DFT results

Formula  Space group  Case  Functional  Remark  Maximum zone-center phonon frequency (no LO-TO splitting) [1/cm]  observed
TiRu3RhAl3  Amm2  -  MACE-MPA-0 (machine-learned potential)  without LO-TO splitting  325  -
15R-zinc monosulfide  #160  +1.2% [11-20] uniaxial strain  r²SCAN  without LO-TO splitting  339  unstrained ZnS (F-43m): highest zone-centre phonon 277 cm⁻¹ (Raman scattering at room temperature)